- cubic perovskite thallium manganese chloride: r2SCAN linear response, mean field T_N^MFA (linear response) 227 K
- Be6AsP3 (space group P42/nmc): diffusion Monte Carlo on cohesion (with LDA's fixed nodes) DMC atomization energy per atom 3.57 eV per atom
- LaMnGe (space group P4/nmm): r2SCAN meta-GGA calculated density 6.45 g/cm3, cohesive energy (E_coh) 4.36 eV per atom
- CaLuRh2In2 (space group P21/m): r2SCAN meta-GGA rigidity modulus 29 GPa, E 78 GPa
- Cu2Be7Te8 (space group P-4m2): HSE06 hybrid DFT calculated energy band gap 1.8 eV
- Ta5NbMn6C2 (space group I41md): r2SCAN meta-GGA atomic volume 14 Å3/atom
- SmPdSn (space group P-62m): DFT (PBE) atomic volume 23 Å3/atom; vs experiment: SmPdSn (Pnma): volume 22.48 Å³/atom (diffraction)
- bismuth(III) oxide (space group Pnma): r2SCAN+rVV10 total magnetic moment per atom 0.0 μB per atom